| formula | symmetry | method | result | observed |
|---|---|---|---|---|
| Ni3VTe4 | P-3m1 | r2SCAN meta-GGA | theoretical energy band gap 0.0 eV | - |
| Ir6Ga3Sn2B2 | P-62m | r2SCAN meta-GGA | total magnetic moment per atom 0.0 μB/atom | - |
| B6Ni21Sc2 | #225 | r2SCAN meta-GGA | shear modulus 95 GPa; Young modulus 251 GPa | - |
| Hg3Te4Tl2 | #15 | G0W0 with spin-orbit coupling | theoretical energy band gap 1.3 eV | optical gap 0.9 eV (at an unstated temperature) |